Calculated properties

compound; symmetry; case; theory; result; measured
monoclinic Fe2Na7S6; C2/m, no. 12; -; r²SCAN; heat of formation -1.13 eV atom⁻¹; -
orthorhombic RuCoY3Si3; Cmc2_1, no. 36; -; r²SCAN; "site magnetic moment (max.) 0.99 μB; μ_0M_s 0.00 T; absolute value of the spin polarization at E_F 0.0 %; lowest energy among non-FM spin configurations, referenced to FM -14 meV per magnetic atom"; -
OsCl5; C2/m; -; r2SCAN+rVV10; net spin moment 0.00 μB per atom; -
rhombohedral Y3CBr3; R-3, no. 148; -; r2SCAN+rVV10; "crystallographic density D_x 4.80 g/cc; energy relative to competing phases 36 meV atom⁻¹; cohesive energy E_c 5.12 eV atom⁻¹; DOS at the Fermi level 0.34 per eV per atom"; -
RbAuCl2; P4/mmm; -; r2SCAN+rVV10; net spin moment 0.00 μB per atom; -
rhombohedral lead bromide iodide; R-3, no. 148; -; PBE; volume per atom 62.6 Å³/atom; -
YCo2As2; I4/mmm; -; PBE; net spin moment 0.30 μB per atom; -
MoSbTe2; P-3m1; compare: mixture; BEEF-vdW; "BEEF-vdW formation energy -0.087 eV atom⁻¹; σ(ΔE_f) over the BEEF-vdW ensemble 0.107 eV atom⁻¹; uncertainty in the energy above the competing-phase mixture 15 meV atom⁻¹; fraction of the ensemble in which it is lower in energy than the mixture of competing phases 0.0 %"; -
monoclinic Fe2Li3O5; C2, no. 5; -; r2SCAN+U; "site magnetic moment (max.) 3.96 μB; μ_0M_s 0.53 T; lowest energy among non-FM spin configurations, referenced to FM -45 meV per magnetic atom"; -
tetragonal Cd2Tl2Te3; P-4m2, no. 115; -; r²SCAN; "crystallographic density D_x 6.86 g/cc; energy relative to competing phases 47 meV atom⁻¹; cohesive energy E_c 2.30 eV atom⁻¹"; -
monoclinic NaCrO6S; P2_1/m, no. 11; -; r2SCAN+U; heat of formation -1.75 eV atom⁻¹; -
orthorhombic NiAgCs2F6; Cmcm, no. 63; -; r2SCAN+U; net spin moment 0.00 μB per atom; -
tetragonal In2Ba3O5Cl2; I4/mmm, no. 139; species: H2O; r2SCAN+rVV10; "energy released on H2O uptake 1.32 eV per molecule; H2O uptake by weight in the first reaction step 2.3 %"; -
YCuS2; P212121; -; r²SCAN; volume per atom 20.0 Å³/atom; YCuS2 (Pnma): volume = 21.06 Å³/atom (diffraction)
trigonal LiI7O18; P3, no. 143; -; r2SCAN+rVV10; heat of formation -0.40 eV atom⁻¹; -
tetragonal Os4ThCaP4; P4/mmm, no. 123; -; r²SCAN; heat of formation -0.77 eV atom⁻¹; -
monoclinic KMn2O4H; P2_1/m, no. 11; -; r2SCAN+U+rVV10; "site magnetic moment (max.) 3.33 μB; μ_0M_s 0.00 T; lowest energy among non-FM spin configurations, referenced to FM -37 meV per magnetic atom"; -
trigonal Zn4CaSrN4; P-3m1, no. 164; -; r²SCAN; net spin moment 0.00 μB per atom; -
cubic AlPtAc; P2_13, no. 198; compare: elements; PBE; "volume per atom (PBE) 25.92 Å³/atom; formation energy (DFT-PBE) -1.003 eV atom⁻¹"; -
monoclinic CrMn3RbO8; Cm, no. 8; -; HSE06; calculated minimum direct band gap 2.07 eV; -
TaON; Pnma; -; HSE06; calculated E_g 3.20 eV; TaON (β): band gap = 2.4 eV
CdI2-type FeBr2; P-3m1; -; PBE; heat of formation -0.43 eV atom⁻¹; formation enthalpy = -0.86006 eV/atom (298.15 K)
monoclinic Cs2TeS3; Cc, no. 9; -; HSEsol; net spin moment 0.00 μB per atom; -
PdSnS2; C2/c; -; HSE06; calculated E_g 0.28 eV; -